When NdPdTl (P-62m) is measured, the volume is 22.92 Å³/atom (diffraction). Calculations on NdPdTl (P-62m) with r²SCAN yield an atomic volume of 23.5 Å³ per atom.

With r²SCAN+rVV10, we obtain for La5ScSe6 (C2/m) a resistivity–mean free path product along the worst axis of 15.3 ×10⁻¹⁶ Ω m².